DFT results

With HSE06, we obtain for GeSnSTe [R3m, No. 160] (shear strain of +1.8% between the [11-20] and [0001] directions) a calculated direct gap Eg,dir of 0.622 eV, a strain energy Es of 0.086 meV atom⁻¹ and a shearing stress (τ) of 0.563 GPa.
With PBEsol, we obtain for Mg4BeS5 [R3m, No. 160] a calculated direct gap Eg,dir of 3.370 eV.
With GW (G0W0@r2SCAN), we obtain for Y2ZnSiN4 [I-42m, No. 121] a calculated direct gap Eg,dir of 2.947 eV.
With HSE06+D3, we obtain for LaClAt2 [R3m] (+3% biaxial strain in the (0001) plane) a calculated direct gap Eg,dir of 2.906 eV and a harmonic average of the effective mass of holes over crystal directions of 0.535 m_e.
With HSE06, we obtain for HfCa6S8 [Fm-3m, No. 225] a calculated direct gap Eg,dir of 3.312 eV and a harmonic average of the effective mass of holes over crystal directions of 0.652 m_e.
Calculations on C4H4O2 [P21, No. 4] (at 1.5 gigapascals) with DD-r2SCANH yield a calculated direct gap Eg,dir of 6.865 eV.
With HSE06, we obtain for MgLi2SiS4 [I-4, No. 82] (biaxially strained by -1% in the (001) plane) a calculated direct gap Eg,dir of 4.767 eV, a strain energy Es of 0.582 meV atom⁻¹ and a ⟨σ∥⟩ (tension positive) of -0.443 GPa.
With r2SCAN, we obtain for MgCdZn3Se5 [Imm2] a calculated direct gap Eg,dir of 1.773 eV.
Calculations on C5H6N2O4 [P-1, No. 2] (+3% biaxial strain in (010), no Poisson relaxation) with HSE06+D3 yield a calculated direct gap Eg,dir of 5.035 eV.
With HSE06, we obtain for AlYO2S [P4mm, No. 99] a calculated direct gap Eg,dir of 4.681 eV and a median energy of optical excitations of 9.495 eV.
Calculations on LuLiF4 [I41/a, No. 88] with DD-r2SCANH yield a calculated direct gap Eg,dir of 13.18 eV and a median energy of optical excitations of 18.96 eV. In the lab, it shows a band gap of 10.4 eV (scheelite, single crystal).
With GW (G0W0@r2SCAN), we obtain for BiN2F5 [Immm] (+1.5% biaxial strain in the (100) plane) a calculated direct gap Eg,dir of 6.690 eV.
With BEEF-vdW, we obtain for In6S7 [P21/m, No. 11] (uniaxially strained by +1.6% along [010]) a calculated direct gap Eg,dir of 0.368 eV. In experiments on unstrained In6S7 (P21/m), the band gap is 0.75 eV (intrinsic dark conductivity).
Calculations on Al3Bi2P3S3 [Pmm2, No. 25] with N12-SX yield a calculated direct gap Eg,dir of 0.768 eV.
Calculations on AgCN [R3m] (+1% biaxial strain in the (11-20) plane) with TPSSh yield a calculated direct gap Eg,dir of 4.755 eV.
Calculations on rhombohedral NbKO3 [R3m, No. 160] with r2SCAN+D3(BJ) yield a calculated direct gap Eg,dir of 3.560 eV.
With AM05, we obtain for Al2GeSe [I-42d, No. 122] (at 4 gigapascals) a calculated direct gap Eg,dir of 1.257 eV.
Calculations on C2H18CdN2O12S2 [P-1, No. 2] with DD-RSH-CAM yield a calculated direct gap Eg,dir of 10.05 eV.
Calculations on CClF3 [Cmc21] (at 6 GPa) with DD-r2SCANH yield a calculated direct gap Eg,dir of 11.63 eV.
With DD-RSH-CAM, we obtain for ZnPb2O2Cl2 [C2/m, No. 12] a calculated direct gap Eg,dir of 4.292 eV.
Calculations on CaSiF6 [R-3, No. 148] with PBE0 yield a calculated direct gap Eg,dir of 10.54 eV and a median energy of optical excitations of 20.21 eV.
Calculations on TlSe-type InTe (uniaxially strained by +0.8% along [001]) with HISS yield a calculated direct gap Eg,dir of 0.499 eV and a median energy of optical excitations of 3.493 eV. Experiment gives unstrained InTe (tetragonal TlSe-type, I4/mcm) a band gap of 0.4 eV (77 K, scanning tunnelling spectroscopy).
With OFR2, we obtain for HgPb4S5 [I4/mmm, No. 139] a calculated direct gap Eg,dir of 0.878 eV.
With PBEsol+D3(BJ), we obtain for C4H7BrINS2 [Cc] (at 3 GPa) a calculated direct gap Eg,dir of 2.246 eV.